{"compound": "hcp Ir", "space_group": "P63/mmc", "system": "-1% biaxial strain in the (0001) plane", "method": "PBEsol", "average DOS within approximately ±0.2 eV of the Fermi level [states/eV per atom]": 1.139, "average Fermi velocity [10⁵ m/s]": 5.708, "elastic strain energy [meV per atom]": 6.017, "⟨σ_∥⟩ (tension positive) [GPa]": -6.737}
{"compound": "InGa3N3Sb", "space_group": "P3m1", "system": "-1.6% isotropic strain within the (0001) plane", "method": "r2SCAN", "average DOS within approximately ±0.2 eV of the Fermi level [states/eV per atom]": 0.115}
{"compound": "layered perovskite distrontium ruthenate", "space_group": "I4/mmm", "method": "PBEsol", "average DOS within approximately ±0.2 eV of the Fermi level [states/eV per atom]": 0.469}
{"compound": "Mg2Sn3O5", "space_group": "R3m", "method": "PBEsol", "average DOS within approximately ±0.2 eV of the Fermi level [states/eV per atom]": 0.111}
{"compound": "VZrCN", "space_group": "P3m1", "method": "r2SCAN", "average DOS within approximately ±0.2 eV of the Fermi level [states/eV per atom]": 0.391, "average Fermi velocity [10⁵ m/s]": 3.627, "spin polarization around the Fermi energy [%]": 18.57, "maximum local spin moment [μ_B]": 0.675}
{"compound": "CuGaS2", "space_group": "P3m1", "system": "-2% biaxial strain in the (0001) plane", "method": "PBE", "remark": "doubtful", "average DOS within approximately ±0.2 eV of the Fermi level [states/eV per atom]": 0.089}
{"compound": "PtPdNi2Ge4", "space_group": "Pm", "method": "PBEsol", "average DOS within approximately ±0.2 eV of the Fermi level [states/eV per atom]": 0.364}
{"compound": "WSnS2Se2", "space_group": "P3m1", "method": "LDA", "average DOS within approximately ±0.2 eV of the Fermi level [states/eV per atom]": 0.240}
{"compound": "TiIrSi2", "space_group": "P4/mmm", "method": "PBEsol", "average DOS within approximately ±0.2 eV of the Fermi level [states/eV per atom]": 0.521, "average Fermi velocity [10⁵ m/s]": 4.270}
{"compound": "Ba3Cd3SiGe2", "space_group": "R32", "method": "PBE+D3", "average DOS within approximately ±0.2 eV of the Fermi level [states/eV per atom]": 0.345}
{"compound": "CoBi", "space_group": "P63/mmc", "method": "PBEsol", "average DOS within approximately ±0.2 eV of the Fermi level [states/eV per atom]": 0.815, "average Fermi velocity [10⁵ m/s]": 4.385}
{"compound": "ordered Al0.75In0.25", "space_group": "I4/mmm", "system": "+2% (001) biaxial strain, out-of-plane dimension fixed", "method": "PBEsol", "average DOS within approximately ±0.2 eV of the Fermi level [states/eV per atom]": 0.456, "average Fermi velocity [10⁵ m/s]": 13.60, "elastic strain energy [meV per atom]": 6.119, "⟨σ_∥⟩ (tension positive) [GPa]": 2.450}
{"compound": "Hg4SnSe4Te", "space_group": "R3m", "method": "PBE", "remark": "doubtful", "average DOS within approximately ±0.2 eV of the Fermi level [states/eV per atom]": 0.306}
{"compound": "BaSnCO", "space_group": "P3m1", "method": "PBE", "average DOS within approximately ±0.2 eV of the Fermi level [states/eV per atom]": 0.024}
{"compound": "SnBi", "space_group": "Cmce", "system": "-1.5% uniaxial strain along [010]", "method": "PBE", "average DOS within approximately ±0.2 eV of the Fermi level [states/eV per atom]": 0.547, "elastic strain energy [meV per atom]": 1.334, "uniaxial tensile stress (negative in compression) [GPa]": -0.944}
{"compound": "Ti3Fe5", "space_group": "Im-3m", "system": "-3% biaxial strain in the (001) plane", "method": "r2SCAN", "remark": "doubtful", "average DOS within approximately ±0.2 eV of the Fermi level [states/eV per atom]": 0.513, "spin polarization around the Fermi energy [%]": -15.15, "maximum local spin moment [μ_B]": 2.642}
{"compound": "Au2NiAg", "space_group": "F-43m", "method": "PBE", "remark": "doubtful", "average DOS within approximately ±0.2 eV of the Fermi level [states/eV per atom]": 0.526}
{"compound": "FePd (iron palladium)", "space_group": "Pm-3m", "method": "PBE", "remark": "not the ground state", "average DOS within approximately ±0.2 eV of the Fermi level [states/eV per atom]": 1.460, "average Fermi velocity [10⁵ m/s]": 2.790, "spin polarization around the Fermi energy [%]": -82.10, "maximum local spin moment [μ_B]": 3.049, "energy per atom referenced to the CuPt-type structure [meV per atom]": 48.71, "experimental value": "FePd (P4/mmm): ordered moment = 3.01 μB (powder, for Fe, neutron diffraction at room temperature)"}
{"compound": "IrPt2NiSi4", "space_group": "Pm", "method": "LAK", "average DOS within approximately ±0.2 eV of the Fermi level [states/eV per atom]": 0.228}
{"compound": "ordered Si0.5Ge0.125Sn0.375", "space_group": "Cm", "method": "WC", "average DOS within approximately ±0.2 eV of the Fermi level [states/eV per atom]": 0.038}
{"compound": "Fe7Pd", "space_group": "Cmmm", "system": "-1% [100] uniaxial strain", "method": "LDA", "average DOS within approximately ±0.2 eV of the Fermi level [states/eV per atom]": 0.934, "spin polarization around the Fermi energy [%]": 6.60, "maximum local spin moment [μ_B]": 2.692}
{"compound": "SnZrSe2Te2", "system": "sheet", "method": "MS2", "remark": "doubtful", "average DOS within approximately ±0.2 eV of the Fermi level [states/eV per atom]": 0.164}
{"compound": "InBSCl4", "space_group": "F-43m", "method": "PBE", "average DOS within approximately ±0.2 eV of the Fermi level [states/eV per atom]": 1.800}
{"compound": "RbBiO3", "space_group": "Pm-3m", "method": "PBEsol", "remark": "doubtful", "average DOS within approximately ±0.2 eV of the Fermi level [states/eV per atom]": 0.430}
{"compound": "TaWC2", "space_group": "P4/mmm", "system": "-1.5% isotropic strain within the (001) plane", "method": "RPBE", "average DOS within approximately ±0.2 eV of the Fermi level [states/eV per atom]": 0.387, "average Fermi velocity [10⁵ m/s]": 8.508}
{"compound": "In4N3As", "space_group": "Pmm2", "method": "LDA", "average DOS within approximately ±0.2 eV of the Fermi level [states/eV per atom]": 0.101}
{"compound": "ordered Ta0.5Nb0.5N", "space_group": "C2/m", "method": "rSCAN", "average DOS within approximately ±0.2 eV of the Fermi level [states/eV per atom]": 0.164}
{"compound": "rock-salt zirconium nitride", "system": "+2% isotropic strain within the (001) plane", "method": "r2SCAN", "average DOS within approximately ±0.2 eV of the Fermi level [states/eV per atom]": 0.335, "average Fermi velocity [10⁵ m/s]": 10.02, "elastic strain energy [meV per atom]": 17.19, "⟨σ_∥⟩ (tension positive) [GPa]": 11.01}
{"compound": "ordered GeS1.5Se0.5", "space_group": "P3m1", "system": "under 1 GPa", "method": "PBE+D3(BJ)", "average DOS within approximately ±0.2 eV of the Fermi level [states/eV per atom]": 0.148}
{"compound": "GeTi2C2Sn", "space_group": "P3m1", "method": "LAK", "average DOS within approximately ±0.2 eV of the Fermi level [states/eV per atom]": 0.345}
{"compound": "Hf3N2", "space_group": "R3m", "method": "PBE", "average DOS within approximately ±0.2 eV of the Fermi level [states/eV per atom]": 0.596}
{"compound": "FePb2", "space_group": "Pnnm", "system": "at the lattice parameters of FeSb2", "method": "PBE", "average DOS within approximately ±0.2 eV of the Fermi level [states/eV per atom]": 0.925, "spin polarization around the Fermi energy [%]": -51.82, "maximum local spin moment [μ_B]": 1.611}